Simulation summary

According to GGA-PBEsol, AgRh7 (R-3m, #166) has a formation enthalpy of 0.06 eV atom⁻¹. According to DFT-LDA, MnCoZrSi2 (I-4m2, #119) (remark: doubtful) has a V/N of 13.2 Å^3/atom. According to WC, Fe5CoRh2 (I4/mmm, #139) ((001) biaxial strain, ε = -2.25%) has a net magnetization of 2.18 Bohr magnetons per atom. At the r²SCAN level, CoIn8 (P-62m) (+1.5% biaxial strain in the (0001) plane) shows a DOS within ~0.2 eV of E_F of 0.417 states/eV per atom and a mean biaxial stress (tension positive) of 0.844 GPa. According to mBEEF, Ta2RuAl3 (P6_3/mmc, #194) has a DOS within ~0.4 eV of E_F of 0.613 states/eV per atom. At the r²SCAN level, D019 Fe3Ga ((0001) biaxial strain, ε = +3%) shows a net magnetization of 1.84 Bohr magnetons per atom. At the WC level, RbKSc2Sb2O (I4mm) shows a calculated bandgap energy of 0.00 eV. Experimentally, unstrained Mg2PN3 (Cmc21) has a band gap of 5.3 eV (powder, N K-edge X-ray emission and absorption spectroscopy). At the mBEEF level, wurtzite-derived Mg2PN3 ((100) biaxial strain, ε = +1.2%) shows a calculated bandgap energy of 4.44 eV. According to HSE03, LuScNb2Si2 (P2_1/m, #11) (remark: doubtful: it includes the strain energy of another functional's geometry) has a total-energy difference E − E(ordered P4mm) of -3.838 meV per atom. According to HSE, ScCuOS (R-3m, #166) has a calculated E_g^dir of 2.692 eV. According to OFR2, CuSi (F-43m, #216) has a formation enthalpy of 0.65 eV atom⁻¹. At the MACE-MPA-0 (machine-learned potential) level, Cs2CuTe2 (C2/m, #12) (remark: without LO-TO splitting) shows a top zone-centre optical mode of 137 cm^-1. At the HSE level, Sc2SbBi (R-3m) shows a calculated bandgap energy of 0.00 eV. According to SevenNet-l3i5 (machine-learned potential), Ru3Al4 (R-3m, #166) has a formation enthalpy of -0.57 eV atom⁻¹. According to GGA-PBEsol, Ca2CdO3 (P-3m1, #164) (lattice fixed to that of Ca2MgO3) has an effective mass of electrons of 0.41 m_0. According to DFT-LDA, Ge2Bi2S5 (P-3m1, #164) ((0001) biaxial strain, ε = +2.4%) has an elastic strain energy of 8.414 meV per atom, a mean biaxial stress (tension positive) of 2.582 GPa and a 50th-percentile optical transition energy of 2.573 eV.